MVS run on monoclinic KOsOCl₄ [C2/m], +1.6% uniaxial strain parallel to [010] finished: calculated energy gap = 0.00 eV
DFT-r2SCAN run on MgZnO2 [R-3m] finished: calculated energy gap = 3.37 eV; vs experiment: MgZnO2 (alloy, P63mc): band gap = 4.5 eV (film)
HSEsol run on rhombohedral ordered Ba₀.₅Sr₀.₅Cd [R3m], cell parameters taken from BaSrZn₂ finished: calculated energy gap = 0.00 eV
DFT-HSE06 run on FeB2 [P6/mmm], on the lattice of AlB2 finished: calculated energy gap = 0.00 eV